compound; space group; case; functional; remark; result; observed
NaTl-type ZnLi; -; -; PBEsol; not checked against measurements; "electron-phonon coupling parameter 0.417; transport e-ph coupling strength λtr 0.410; ω_log 17.0 meV"; -
Cu3Au-type Rh3Hf; -; -; PBEsol; not checked against measurements; "electron-phonon coupling parameter 0.378; transport e-ph coupling strength λtr 0.380; ω_log 18.3 meV"; -
NbRh3; Pm-3m; -; r2SCAN with spin–orbit coupling; not checked against measurements; "electron-phonon coupling parameter 0.257; transport e-ph coupling strength λtr 0.255; ω_log 21.0 meV"; -
L10 CdPt; -; -; RPBE; not checked against measurements; "electron-phonon coupling parameter 0.174; λtr along the a axis 0.200; c-axis transport electron–phonon coupling constant 0.172; ω_log 8.49 meV"; -
L12 Ga3Sc; -; -; RPBE; not checked against measurements; "electron-phonon coupling parameter 0.640; transport e-ph coupling strength λtr 0.642; ω_log 15.0 meV"; electron–phonon coupling constant = 0.45 (by McMillan's formula, inverted McMillan formula from Tc and the Debye temperature)
D022-Ga3Ti; -; -; PBEsol; not checked against measurements; "electron-phonon coupling parameter 0.211; λtr along the a axis 0.235; c-axis transport electron–phonon coupling constant 0.209; ω_log 19.1 meV"; -
tetragonal Ni2CaGe2; I4/mmm; -; PBEsol; not checked against measurements; "electron-phonon coupling parameter 0.410; λtr along the a axis 0.486; c-axis transport electron–phonon coupling constant 0.388; ω_log 12.8 meV"; -
cubic InCu4Mg; F-43m; -; RPBE; not checked against measurements; "electron-phonon coupling parameter 0.399; transport e-ph coupling strength λtr 0.393; ω_log 12.1 meV"; -
delta-Al3Pd2; -; -; RPBE; not checked against measurements; "electron-phonon coupling parameter 0.213; λtr along the a axis 0.222; c-axis transport electron–phonon coupling constant 0.200; ω_log 19.9 meV"; -
ε-SnCu3; Pmmn; in the setting with a < b; PBEsol; not checked against measurements; "electron-phonon coupling parameter 0.266; λtr along the a axis 0.267; transport electron-phonon coupling constant λtr along b 0.288; c-axis transport electron–phonon coupling constant 0.302; ω_log 12.5 meV"; -
YCo2B2; I4/mmm; -; PBEsol; not checked against measurements; "electron-phonon coupling parameter 0.216; λtr along the a axis 0.217; c-axis transport electron–phonon coupling constant 0.242; ω_log 31.2 meV"; -
C49 HfSi2; -; -; r²SCAN; not checked against measurements; "electron-phonon coupling parameter 0.253; λtr along the a axis 0.252; transport electron-phonon coupling constant λtr along b 0.253; c-axis transport electron–phonon coupling constant 0.246; ω_log 23.9 meV"; -
tetragonal RhTi2; I4/mmm; -; r2SCAN with spin–orbit coupling; not checked against measurements; "electron-phonon coupling parameter 0.161; λtr along the a axis 0.143; c-axis transport electron–phonon coupling constant 0.158; ω_log 24.7 meV"; -
PbTi2C MAX phase; -; -; RPBE; not checked against measurements; "electron-phonon coupling parameter 0.338; λtr along the a axis 0.377; c-axis transport electron–phonon coupling constant 0.391; ω_log 24.4 meV"; -
4H-Ag; -; -; PBEsol; not checked against measurements; "electron-phonon coupling parameter 0.131; λtr along the a axis 0.127; c-axis transport electron–phonon coupling constant 0.123; ω_log 12.4 meV"; Ag (Fm-3m): electron–phonon coupling constant = 0.1 (point-contact (transport-like) lambda, free-electron model, point-contact spectroscopy)
A15 Mo3Si; -; -; PBEsol; not checked against measurements; "electron-phonon coupling parameter 0.405; transport e-ph coupling strength λtr 0.387; ω_log 25.0 meV"; -
L12 Ir3Sc; Pm-3m; -; RPBE; not checked against measurements; "electron-phonon coupling parameter 0.924; transport e-ph coupling strength λtr 0.918; ω_log 13.0 meV"; -
L1₂-ordered AgPt3; -; -; RPBE; not checked against measurements; "electron-phonon coupling parameter 0.400; transport e-ph coupling strength λtr 0.374; ω_log 10.2 meV"; -
α-Pd3Nb; -; -; r2SCAN with spin–orbit coupling; not checked against measurements; "electron-phonon coupling parameter 0.253; λtr along the a axis 0.248; c-axis transport electron–phonon coupling constant 0.237; ω_log 16.8 meV"; -
CuS2; Pnnm; -; PBEsol; not checked against measurements; "electron-phonon coupling parameter 0.411; λtr along the a axis 0.466; transport electron-phonon coupling constant λtr along b 0.424; c-axis transport electron–phonon coupling constant 0.470; ω_log 18.1 meV"; CuS2 (Pa-3): electron–phonon coupling constant = 0.47 (by McMillan's formula, from Tc and the Debye temperature)
MgAlSi; Pnma; -; RPBE; not checked against measurements; "electron-phonon coupling parameter 0.371; λtr along the a axis 0.357; transport electron-phonon coupling constant λtr along b 0.369; c-axis transport electron–phonon coupling constant 0.368; ω_log 20.3 meV"; -
L21 AlScAu2; -; -; PBEsol; "not checked against measurements; the phonons aren't converged; the lattice has imaginary phonons at 295 K in one or more functionals"; "electron-phonon coupling parameter 1.34; transport e-ph coupling strength λtr 1.40; ω_log 4.44 meV"; electron–phonon coupling constant = 0.77 (by McMillan's formula, inverted McMillan formula from Tc and the Debye temperature)
delta-Ni2Al3; P-3m1; -; PBEsol; not checked against measurements; "electron-phonon coupling parameter 0.138; λtr along the a axis 0.147; c-axis transport electron–phonon coupling constant 0.131; ω_log 27.1 meV"; -
LiRuGa2; Fm-3m; -; r²SCAN; not checked against measurements; "electron-phonon coupling parameter 0.841; transport e-ph coupling strength λtr 0.909; ω_log 9.41 meV"; -